DFT results

3C-SiC in F-43m
functional: HSE06@PBE
computed energy band gap: 2.28 eV
experimental value: band gap = 2.3 eV

yttrium niobium oxide YNbO4 in P21, monoclinic
functional: mBJ
computed energy band gap: 3.49 eV
experimental value: YNbO4 (C2/c): band gap = 4.4 eV (transmittance)

Ni4TiSiO8 in F-43m, cubic
functional: PBE+U
computed energy band gap: 3.36 eV

SiO2 in I-4, (110) surface, 18.8 Å film
functional: PBE0@PBE
computed energy band gap: 6.43 eV
experimental value: bulk SiO2 (phase not stated): band gap = 9.0 eV (indirect)